Calculated properties

| formula | space group | case | functional | calculated smallest direct gap [eV] | observed |
|---|---|---|---|---|---|
| zinc blende cadmium sulfide(110) surface | - | 12.4 Å slab | DFT-LDA | 1.333 | bulk CdS (sphalerite, F-43m): band gap 2.42 eV (298 K) |
| tin dioxide | I4/m, no. 87 | - | HSE06@PBE | 3.392 | SnO2 (P42/mnm): band gap 3.6 eV (300 K, optical) |